First-principles data

Q: What does r²SCAN give for hexagonal GaTi4C3 [#194]?
A: The volume per atom is 11.9 Å^3/atom.

Q: What does r2SCAN+rVV10 give for orthorhombic HgPtC2N2 [#31]?
A: The magnetization M is 0.00 μ_B/atom.

Task: estimate the r²SCAN result for trigonal Co3H [#164].
Answer: mass density 8.44 g cm⁻³, cohesive energy of the solid 4.07 eV/atom and total DOS at the Fermi energy 0.554 per eV per atom

When Bi2Se3 (R-3m) is measured, the volume is 28.38 Å³/atom (diffraction).
Q: What does r2SCAN+D4 give for monoclinic bismuth selenide [#12]?
A: The volume per atom is 29.2 Å^3/atom.